formula; symmetry; case; lab value; theory; remark; result
ordered WS1.5Se0.5; -; freestanding sheet; -; PBE; doubtful; ionization energy 5.22 eV
trigonal ordered Mg0.5Cd1.5CuO3; P3m1, #156; (0001) biaxial strain, ε = -0.8%; -; PBEsol; -; calculated bandgap energy 0.00 eV
Al2AsPO8; P222; -2.4% biaxial strain in the (100) plane; -; PBE+D3(BJ); -; V/N 14.0 Å^3/atom
hexagonal N8Si3Ti3; P-6, #174; in the unit cell of Ge3Si3N8; -; HSE03; -; calculated direct band gap 3.328 eV
α-diniobium carbide; Pnma, #62; (001) biaxial strain, ε = +2.25%; -; LDA; -; density of states N(E) averaged over approximately E_F ± 0.4 eV 0.502 states/eV per atom
orthorhombic Ge2NiTi; Pmn21, #31; uniaxial strain ∥ [100]: -2.25%; -; PBEsol; -; "unit cell dimension a 3.785 Å; b-axis length 5.871 Å; lattice parameter c 5.144 Å; theoretical density 7.316 g/cc; average nearest-neighbor distance 2.428 Å; shortest bond length from Ti to its first coordination sphere 2.555 Å"
Cd2SeTe; P3m1; -; -; r2SCAN+rVV10; -; bulk elastic modulus 47 GPa
HfSe2; Pa-3; -; -; optB88-vdW; -; bulk elastic modulus 89 GPa
tetragonal AlCuIrNi; P4mm, #99; -; -; LAK; -; "density of states N(E) averaged over approximately E_F ± 0.2 eV 0.606 states/eV per atom; mean magnitude of the group velocity on the Fermi surface 3.467 10⁵ m/s"
rhombohedral ordered In0.5Al0.5Sb; R3m, #160; uniaxial strain ∥ [0001]: -1%; -; PBEsol; doubtful: the gap is so narrow that the bands may be inverted; harmonic mean of the directional hole effective masses 0.043 m_0
orthorhombic ordered Cu3Al0.5Ga0.5; Pmm2, #25; -; -; PBE; -; V/N 12.7 Å^3/atom
trigonal BGa2InN4; P3m1, #156; -; -; r2SCAN+rVV10; -; average electron effective mass 0.19 m_0
orthorhombic CoGePd5Si2; Amm2, #38; -; -; PBEsol; -; density of states N(E) averaged over approximately E_F ± 0.2 eV 0.451 states/eV per atom
rhombohedral ordered Hf0.4Zr0.6C; R-3m, #166; -; -; PBE; -; density of states N(E) averaged over approximately E_F ± 0.2 eV 0.149 states/eV per atom
CdHgZn3S5; R3m; +1.6% biaxial strain in the (0001) plane; -; Stillinger-Weber (force field); -; V/N 22.1 Å^3/atom
tetragonal germanium dioxide; -; uniaxial strain ∥ [001]: -1.5%; unstrained GeO2 (rutile, P42/mnm): band gap 4.68 eV (10 K, optical absorption); HSE06@PBE; -; calculated bandgap energy 3.59 eV
orthorhombic Si2Sn; Imma, #74; in the unit cell of GeSi2; -; PBEsol; -; bulk elastic modulus 127 GPa
zincite (zinc oxide); -; under +3.6% shear between [1-100] and [0001]; -; PBE; -; "strain-induced change in total energy 1.850 meV/atom; stress in shear 1.323 GPa"
rhombohedral BiNiO3 (bismuth nickelate); R3c, #161; (11-20) biaxial strain, ε = +3%; -; SevenNet-l3i5 (machine-learned potential); -; V/N 13.2 Å^3/atom
stishovite (silica); P42/mnm, #136; at a pressure of 2 GPa; SiO2 (P42/mnm) at ambient pressure: volume 7.79 Å³/atom (diffraction); PBEsol; -; V/N 7.8 Å^3/atom
monoclinic ordered ZrS0.25Se1.25Te0.5; Pm, #6; -; -; PBE; doubtful: it includes the strain energy of another functional's geometry; formation enthalpy -1.12 eV atom⁻¹
monoclinic NiPdPt2Si4; Pm, #6; at a pressure of 5 GPa; -; PBE; -; "longest Pt bond length in the first coordination shell 2.874 Å; relative volume change -2.770 %"
tetragonal ordered Hf0.5Ti0.5C; P4/mmm, #123; -; -; PBEsol; -; "density of states N(E) averaged over approximately E_F ± 0.2 eV 0.151 states/eV per atom; mean magnitude of the group velocity on the Fermi surface 5.323 10⁵ m/s; Voigt–Reuss–Hill shear modulus 185.7 GPa; Hill Young's modulus E_H 448.2 GPa; elastic constant C11 495.4 GPa; elastic constant C12 158.8 GPa"
tetragonal CuS (copper(II) sulfide); P42/mmc, #131; uniaxial strain ∥ [110]: -3%; -; r2SCAN; -; "density of states N(E) averaged over approximately E_F ± 0.2 eV 0.387 states/eV per atom; mean magnitude of the group velocity on the Fermi surface 6.277 10⁵ m/s; strain-induced change in total energy 0.063 meV/atom; longitudinal stress in uniaxial tension (+) or compression (−) -0.049 GPa"
TaNb2W3C5; Cm; +1% biaxial strain in the (010) plane; -; PBE; -; density of states N(E) averaged over approximately E_F ± 0.4 eV 0.400 states/eV per atom
trigonal ordered Cd0.5Mg0.5S0.5Se0.5; P3m1, #156; -; -; PET-OMat-S (machine-learned potential); -; V/N 26.4 Å^3/atom
cubic CuIn2Sn; Fm-3m, #225; in the unit cell of Ag2CuSn; -; MS2; -; calculated bandgap energy 0.00 eV
orthorhombic Co2FeP2W; Pmc21, #26; (001) biaxial strain, ε = -3%; -; PBE; -; total magnetic moment per atom 0.46 μ_B/atom
orthorhombic GeNi2Ti; Pmmn, #59; -; -; LDA; doubtful: it includes the strain energy of another functional's geometry; formation enthalpy -0.55 eV atom⁻¹
TaNb3C4; Pmmm; -; -; PBEsol; -; "theoretical density 9.583 g/cc; average nearest-neighbor distance 2.216 Å; unit cell dimension a 3.146 Å; b-axis length 4.446 Å; lattice parameter c 6.290 Å; avg. NN distance at the C site (6 neighbors) 2.224 Å"
monoclinic AlInNSb; Cm, #8; -; -; rVV10; -; V/N 21.2 Å^3/atom
trigonal ordered AlTe0.25Se0.5S0.25; P3m1, #156; uniaxial strain ∥ [1-100]: +0.8%; -; SevenNet-l3i5+D3(BJ) (machine-learned potential); -; "strain-induced change in total energy 0.324 meV/atom; longitudinal stress in uniaxial tension (+) or compression (−) 0.491 GPa"